Calculated properties

Formula	Space group	Case	Method	Calculated direct gap E_g,dir [eV]	observed
Hf4SnGeSi2O16	P-4m2, no. 115	-	PBEsol	3.677	-
lead hafnium titanium oxide (Pb2HfTiO6)	Pmm2, no. 25	-	HSE06	3.678	-
thallium chloride (TlCl)	Fm-3m, no. 225	-	HSE06@PBE	3.296	TlCl (Pm-3m): smallest direct gap = 3.42 eV
scandium indium nitride (Sc5InN6)	P2/m, no. 10	+2% strain along [010], no Poisson relaxation	r²SCAN	0.872	-
GeSi2O6	C222, no. 21	-	PBE0@PBE	7.393	-
BAlP2	R3m	-	r²SCAN	1.788	-
Pb2BiTaO6	Amm2	-	HSE06@PBE	2.862	-
BeZn3Te4	Cm	+1% uniaxial strain along [001]	PBE	1.537	-
magnesium cadmium tin oxide (MgCdSn2O6)	R3, no. 146	under an applied pressure of 4 GPa	HSEsol	3.295	-
Mg4TeO7	F-43m, no. 216	(001) biaxial strain, ε = -3.6%	HSE06@PBE	2.523	-
strontium lead zirconium oxide (SrPbZr2O6)	P4/mmm, no. 123	-	HSEsol	4.369	-
Ga3AlSbPAs2	Pm, no. 6	-	PBEsol	0.427	-
potassium chloride (KCl)	-	-	LDA	5.217	band gap = 8.6 eV (rocksalt, 80 K, direct, Γ15(3/2)-Γ1 interband threshold, optical absorption)
Pb3ZrO5	I4/mcm	at 3 GPa	PBE0@PBE	3.256	-
K2CaC2O6	R-3m, no. 166	under biaxial strain of -1.5% in the (0001) plane, other dimensions fixed	HSE06@PBE	6.266	-
4H-SiC	P63mc	started as P63mc	PBEsol	3.246	SiC (3C, F-43m): smallest direct gap = 6.0 eV (298 K)
WMoS4	-	sheet	GFN1-xTB (tight binding)	1.755	-
SbAlN2	Cm, no. 8	-	HSE06@PBE	2.222	-
lead oxide (PbO)	-	ultrathin sheet, in-plane ε_xx = ε_yy = +1%	HSE06@PBE	3.586	-
potassium copper arsenide (K3Cu3As2)	R-3m, no. 166	(0001) biaxial strain, ε = +1.5%	HSEsol	2.066	-
Mg2HfTiO6	Pmm2	-	WC	3.100	-
InP3O9	Cc, no. 9	(001) biaxial strain, ε = -0.5%	r²SCAN	5.483	-
indium gallium aluminum oxide (InGaAl2O6)	R3, no. 146	-	HSE06@PBE	4.747	-
In4Se3S	P3m1, no. 156	-	HSE06	1.257	-
Rb2GeSe3	C2/m, no. 12	-	LAK	2.071	-
lithium bismuth titanium oxide (LiBiTi2O6)	P4/mmm, no. 123	with the lattice vectors of LiBiSn2O6	WC	1.892	-
chalcopyrite MgSiN2	-	-	LDA	3.578	MgSiN2 (Pna21): smallest direct gap = 6.35 eV (film, optical transmittance)
lead titanium tin oxide (Pb2TiSnO6)	P4/mmm, no. 123	-	r2SCAN+rVV10	2.172	-
Ga6P4SbAs	Cm	-	PBE0	2.405	-
SnPbZrTiO6	Imm2, no. 44	under biaxial strain of +2.4% in the (001) plane, other dimensions fixed	r²SCAN	2.421	-
Al3PAs2	Imm2, no. 44	-	PBE	1.612	-
CsKH2F4	I422	+2.4% biaxial strain in the (001) plane, other dimensions held	GLLB-SC	12.15	-